Calculated properties

At the Stillinger-Weber (force field) level, ordered CdSe0.125Te0.875 in #111 shows an average volume per atom of 33.1 Å3/atom. At the r2SCAN+rVV10 level, YOI in R-3m shows an average volume per atom of 23.4 Å3/atom. According to DFT (LDA), the manganese silver fluoride MnAgF6 in #148 (remark: doubtful) has an average volume per atom of 11.4 Å3/atom. At the r2SCAN+rVV10 level, the barium manganese oxide Ba3Mn2O5 in #71 (remark: not the ground state) shows an average volume per atom of 16.2 Å3/atom. At the DFT (r2SCAN) level, the Ba-Cu-Al compound BaCu2Al in #166 (+0.75% uniaxial strain along [0001]) shows an average volume per atom of 23.1 Å3/atom. At the hybrid DFT (HSE06) level, the vanadium hydride V2H in #141 shows an average volume per atom of 9.3 Å3/atom. According to AM05, Zr2Ir in I4/mcm has an average volume per atom of 19.6 Å3/atom. At the PET-MAD-S 1.6 (machine-learned potential) level, RbClF in #139 shows an average volume per atom of 24.6 Å3/atom. At the DFT (r2SCAN) level, LuGaB2O6 in #148 shows an average volume per atom of 9.9 Å3/atom. At the r2SCAN-L level, ordered Sn0.25Ge0.75 in #156 (-2% uniaxial strain along [11-20]) shows an average volume per atom of 25.8 Å3/atom. Experiment gives LaScO3 (Pnma) a volume of 13.31 Å³/atom (diffraction). According to PET-OMat-S+D3(BJ) (machine-learned potential), LaScO3 in P-6m2 has an average volume per atom of 18.6 Å3/atom. At the SCAN+rVV10 level, Sr2InO3Cl in #129 shows an average volume per atom of 17.3 Å3/atom. According to hybrid DFT (HSE06), La6Sb3Se2S in C2/m has an average volume per atom of 31.2 Å3/atom. At the DFT-PBEsol level, ZnAlPTe in #160 shows an average volume per atom of 23.8 Å3/atom. At the optB88-vdW level, H3SBr in #160 (-3% uniaxial strain along [1-100]) shows an average volume per atom of 15.4 Å3/atom. At the hybrid DFT (HSE06) level, the strontium platinum oxide SrPtO3 in #74 (+1% biaxial strain in the (100) plane) shows an average volume per atom of 12.4 Å3/atom. According to PET-OMat-S (machine-learned potential), LaSi2 in P6/mmm has an average volume per atom of 21.6 Å3/atom. Experiment gives NiCu2Zn (P4/mmm) a volume of 12.01 Å³/atom (diffraction). According to PET-OMat-S (machine-learned potential), the Ni-Cu-Zn compound NiCu2Zn in #123 has an average volume per atom of 11.9 Å3/atom. According to DFT-PBEsol, the potassium magnesium copper sulfide KMgCuS2 in #13 has an average volume per atom of 23.0 Å3/atom. According to DFT (r2SCAN), CsVN2 in Fd-3m has an average volume per atom of 18.0 Å3/atom. At the DFT (r2SCAN) level, KNaCdSiS2Se2 in #1 shows an average volume per atom of 24.9 Å3/atom. At the SG4 level, InGa2P3 in P3m1 shows an average volume per atom of 21.7 Å3/atom. When Fe (Im-3m) is measured, the volume is 11.78 Å³/atom (298 K, diffraction). At the HISS level, hcp Fe in P63/mmc shows an average volume per atom of 9.4 Å3/atom. At the WC level, the Zr-Ni-Cu-Al compound ZrNiCuAl in #187 shows an average volume per atom of 14.7 Å3/atom.